Calculated properties

Calculations on YTi2Co3 (space group P4/mmm) with DFT-LDA (remark: doubtful) yield a density of states within about 0.2 eV of the Fermi level of 0.930 states/eV per atom.
Experimentally, FePt (P4/mmm) has a volume of 13.70 Å³/atom (diffraction). With r2SCAN meta-GGA, we obtain for iron platinum (space group Pm3̄m, cubic) (remark: not the ground state) a volume of 14.2 Å³ per atom.
Calculations on magnesium scandium selenide (space group P4̄2m, tetragonal) with MS-B86bl (remark: doubtful) yield a hole mass (harmonic mean over directions) of 2.355 m_e.
Calculations on scandium aluminate (space group R3̄, rhombohedral) with HSE06 hybrid DFT yield a theoretical band gap of 6.47 eV.